Computed values

Task: estimate the SCAN0 result for In₄NP₂As (space group No. 156).
Answer: theoretical band gap E_g 0.8 eV

Q: What does r²SCANh give for RbTlHg2Sb2 (space group P-3m1) (on the lattice of CsTlHg2Sb2)?
A: The theoretical band gap E_g is 0.2 eV.

Task: estimate the HSE12 result for MnPd₈ (space group No. 139) (under biaxial strain of -1% in the (110) plane).
Answer: theoretical band gap E_g 0.0 eV

Task: estimate the HSE result for CuFeCl₃Br (space group No. 1).
Answer: theoretical band gap E_g 2.2 eV

Q: What does sX-LDA give for Rb₂O (space group No. 225) (cell parameters taken from K₂O)?
A: The theoretical band gap E_g is 3.0 eV.

Task: estimate the HSE result for Ti3Si5Ge (space group C2) (-1.5% uniaxial strain along [100]).
Answer: theoretical band gap E_g 0.0 eV

Task: estimate the HISS result for Co₃Zn₂B₂ (space group No. 65) (cell parameters taken from Co₃Al₂B₂).
Answer: theoretical band gap E_g 0.0 eV

Task: estimate the r²SCAN-L result for CaPdO₃ (space group No. 194) (at a pressure of 8 GPa).
Answer: theoretical band gap E_g 1.2 eV

Task: estimate the HSE result for NpMn2Si2 (space group I4/mmm).
Answer: theoretical band gap E_g 0.0 eV

Q: What does HSE give for Fe₈GaN₄ (space group No. 87)?
A: The theoretical band gap E_g is 0.0 eV.

Q: What does GGA-PBEsol give for Hg₃Al₂Se₆ (space group No. 146)?
A: The theoretical band gap E_g is 0.6 eV.

Q: What does HSE give for IrF4 (space group Fdd2) (+1% biaxial strain in the (100) plane)?
A: The theoretical band gap E_g is 1.8 eV.

Q: What does GGA-PBEsol give for C₈O₄S₂ (space group No. 58)?
A: The theoretical band gap E_g is 1.3 eV.

Task: estimate the evGW0@r²SCAN result for Mg₂CdSn₂S₅ (space group No. 160).
Answer: theoretical band gap E_g 0.9 eV

Task: estimate the revTPSS result for Ba2In2O5 (space group Ima2) (+0.5% biaxial strain in the (001) plane).
Answer: theoretical band gap E_g 1.0 eV
Experimentally, Ba2In2O5 (Ima2) has an optical gap of 2.94 eV (at an unstated temperature, by diffuse reflectance spectroscopy, on a polycrystal).

Task: estimate the TPSSh result for MgCdHg₂Se₄ (space group No. 38).
Answer: theoretical band gap E_g 0.9 eV

Q: What does BEEF-vdW give for HfTi₂Te₆ (space group No. 162) (P3̄1m ordered phase, 33% dissimilar pairs)?
A: The theoretical band gap E_g is 0.0 eV.

Task: estimate the HISS result for Sr₄In₂Zn₆Sn₃Ge₅ (space group No. 42) (ε_biax = +1.5% in the (001) plane, all other strains zero).
Answer: theoretical band gap E_g 0.0 eV

Task: estimate the HSE result for YGeTaO₆ (space group No. 149).
Answer: theoretical band gap E_g 5.1 eV

Task: estimate the HSE result for HgN₂ (space group No. 12) (at a pressure of 2 GPa).
Answer: theoretical band gap E_g 0.0 eV

Q: What does GFN1-xTB (tight binding) give for GeC (space group No. 156) (under biaxial strain of -1% in the (0001) plane) (remark: doubtful: it relaxed to a cell whose proportions differ from the given one's by over 8%)?
A: The theoretical band gap E_g is 0.0 eV.

Q: What does HSE give for Mn₄N (space group No. 221)?
A: The theoretical band gap E_g is 0.0 eV.

Task: estimate the HSE result for NbNi₃Si₂ (space group No. 12).
Answer: theoretical band gap E_g 0.0 eV

Q: What does HISS+SOC give for ZrV₃ (space group No. 129) (remark: doubtful: it relaxed to a cell whose proportions differ from the given one's by over 8%)?
A: The theoretical band gap E_g is 0.0 eV.